(0001) InPt2Y surface in P63/mmc by r2SCAN meta-GGA → surface formation energy 1.32 J m⁻²
MgCu2GeTe3S in Cm by r2SCAN with independent particles and HSE06's gap, at long wavelengths → IPA birefringence Δn(0) in the static limit 0.283, static refractive index in the independent-particle approximation 3.11
ikunolite (Bi4S3) by rev-vdW-DF2 → V/N 28.4 Å^3/atom; vs lab value: volume = 27.83 Å³/atom (diffraction)
NbSiSb in P4/nmm by the Boltzmann equation for a metal (on r2SCAN's electron-phonon coupling, with PBEsol's spin-orbit correction) → electron mean free path λ at 300 K (r2SCAN, with any SOC correction) 22.8 nm, resistivity due to phonon scattering at 300 K, calculated with the r2SCAN functional and any correction for spin-orbit interaction 22.81 μΩ-cm, r2SCAN resistivity of a square wire of width 8 nm at 300 K, including any spin-orbit correction 78.8 μΩ-cm, Drude momentum relaxation time of electrons at 300 K in r2SCAN, with any spin-orbit coupling correction included 44.7 fs, resistivity anisotropy ρ_max/ρ_min 1.29, phonon-limited resistivity along the most conductive direction at 300 K 21.10 μΩ-cm